Calculated properties

Gd$_7$O$_3$N$_5$ (Cm) by PBE → E$_f$ -2.14 eV per atom
Na$_4$Si$_2$As$_2$O$_3$ (P321) by r2SCAN → E$_f$ -1.61 eV per atom
chalcopyrite MgSiN$_2$ (I$\bar{4}$2d) by PBE → E$_f$ -1.12 eV per atom
Mn$_3$Cr$_2$N$_5$ (Cmc2$_1$) by r2SCAN+rVV10 → E$_f$ -0.59 eV per atom
MgBe(SO$_4$)$_2$ (P$\bar{4}$) by r2SCAN → E$_f$ -2.00 eV per atom
TaBS (P6$_3$/mmc) by r2SCAN+rVV10 → E$_f$ -1.06 eV per atom
Sr$_3$N$_2$Te (Pnma) by HSE06 → E$_f$ -0.93 eV per atom
NaRuO$_3$ (Pnma) by r2SCAN+rVV10 → E$_f$ -1.42 eV per atom
SrBeNCl (Cmce) by r2SCAN → E$_f$ -1.84 eV per atom
SrAg$_2$O$_4$ (Cmmm) by r2SCAN → E$_f$ -0.98 eV per atom
CsMoF6 (P-1) by r2SCAN+U → E$_f$ -2.88 eV per atom; vs expt.: CsMoF6 (R-3): formation enthalpy -2117 kJ/mol, or -2.743 eV/atom (298 K, alkaline hypochlorite hydrolysis calorimetry)
Co$_{21}$B$_6$Sb$_2$ (Fm$\bar{3}$m) by r2SCAN → E$_f$ -0.08 eV per atom
CrRe$_3$B$_2$ (Cmmm) by r2SCAN → E$_f$ -0.27 eV per atom
AgSb (P6$_3$/mmc) by r2SCAN → E$_f$ 0.13 eV per atom
BaHfF$_6$ (Fm$\bar{3}$m) by PBE0 → E$_f$ -4.05 eV per atom
K3LiIrO4 (C2/c) by r2SCAN → E$_f$ -1.51 eV per atom
FeAsO$_4$ (I4$_1$md) by r2SCAN+U → E$_f$ -1.48 eV per atom; vs expt.: FeAsO4 (P21/c): formation enthalpy -1.553 eV/atom (298.15 K, calorimetry)
KCuMn$_3$Se$_4$ (Cmme) by r2SCAN → E$_f$ -0.92 eV per atom
Cu$_2$BeSiSe$_4$ (Pmn2$_1$) by r2SCAN → E$_f$ -0.49 eV per atom
LiVF$_3$ (P$\bar{3}$1c) by r2SCAN+rVV10 → E$_f$ -3.07 eV per atom
YTi$_2$Ge (Cmcm) by PBE → E$_f$ -0.55 eV per atom
Ac$_2$Cu$_2$O$_5$ (Pmmm) by HSE06 → E$_f$ -2.19 eV per atom
NiF$_3$ (C2/c) by r2SCAN+U → E$_f$ -1.83 eV per atom
AgInTeSe (I212121) by r2SCAN → E$_f$ -0.44 eV per atom